{"formula": "Sc2Hf3TiN6", "sg": "C2/m", "xc": "DFT-r2SCAN", "volume [Å³ per atom]": 11}
{"formula": "CoTeS2", "sg": "R-3m", "xc": "DFT-r2SCAN", "volume [Å³ per atom]": 19}
{"formula": "CaRhSn", "sg": "Pnma", "xc": "DFT-r2SCAN", "volume [Å³ per atom]": 22}
{"formula": "langbeinite K2Mg2O12S3", "xc": "DFT-r2SCAN", "volume [Å³ per atom]": 13, "experiment": "volume 12.84 Å³/atom (diffraction)"}
{"formula": "AgBaSScSe2", "sg": "Cmcm", "xc": "DFT-r2SCAN", "volume [Å³ per atom]": 25}
{"formula": "Sc3AuSi3", "sg": "C2/m", "xc": "DFT-r2SCAN", "volume [Å³ per atom]": 18}
{"formula": "Ga3PdSc2", "sg": "Fmmm", "xc": "DFT-r2SCAN", "volume [Å³ per atom]": 17}
{"formula": "P2PtRb2", "sg": "Cmcm", "xc": "r²SCAN+rVV10", "volume [Å³ per atom]": 28}
{"formula": "Li3O4P", "sg": "Pnma", "xc": "DFT-r2SCAN", "volume [Å³ per atom]": 10, "experiment": "volume 9.83 Å³/atom (diffraction)"}
{"formula": "KBe2InF8", "sg": "C2/m", "xc": "DFT-r2SCAN", "volume [Å³ per atom]": 14}
{"formula": "La5ScMg4", "sg": "P4/mmm", "xc": "DFT-r2SCAN", "volume [Å³ per atom]": 32}
{"formula": "Cl8CsSn2Y", "sg": "P-1", "xc": "r²SCAN+rVV10", "volume [Å³ per atom]": 31}